HSE06 run on Sc5CoGa4 [P4/mmm] finished: density of states within about 0.2 eV of the Fermi level = 0.249 states/eV per atom, spin polarisation near the Fermi level = 21.41 %, largest spin moment on one atom = 1.666 μB
r2SCAN run on HfSc2PdCu2Zn3 [Amm2], (001) in-plane biaxial strain of +1.5%, no out-of-plane cell relaxation finished: calculated band gap = 0.0 eV
PBEsol run on MgSc2GeO6 [R3] finished: lowest optical phonon at the zone centre (negative if imaginary) = 203.1 cm⁻¹, mean electronic relative permittivity = 4.328, long-wavelength refractive index (mean over directions) = 2.080, birefringence (extraordinary less ordinary index) = -0.058
r2SCAN run on Hf3GeN [Cmcm], (100) plane strained biaxially by -1.6% finished: calculated band gap = 0.0 eV
r2SCAN run on Rb4LiI5 [Immm] finished: volume = 46 Å³ per atom
optB86b-vdW run on InTeO3H [P-1] (remark: doubtful: it includes the strain energy of another functional's geometry) finished: formation energy = -1.0 eV per atom
BEEF-vdW run on La4AuAg2In [R-3m] finished: density of states within about 0.2 eV of the Fermi level = 1.069 states/eV per atom
r2SCAN+D3(BJ) run on C5H5NO3 [Pnma], at 4 gigapascals finished: volume = 8 Å³ per atom [experiment: C5H5NO3 (Pnma) at ambient pressure: volume 10.29 Å³/atom (293 K, diffraction)]
PBEsol run on Ta3W2CN4 [P3m1], at the lattice parameters of Ta3Zr2CN4 finished: density of states within about 0.2 eV of the Fermi level = 0.230 states/eV per atom, shear modulus (Hill average) = 191.5 GPa, Young's modulus (Hill average) = 463.2 GPa, elastic constant C11 = 515.3 GPa, elastic constant C12 = 126.8 GPa, elastic constant C13 = 110.4 GPa
PBEsol run on CaC2-type YC2, uniaxial [110] strain of -1% finished: volume = 13 Å³ per atom [experiment: unstrained YC2 (I4/mmm): volume 13.95 Å³/atom (diffraction)]
SevenNet-0 (machine-learned potential) run on Zr2GeSiO8 [I-4] finished: formation energy = -2.8 eV per atom
LDA run on GaB3N2P2, two-dimensional crystal finished: calculated band gap = 1.6 eV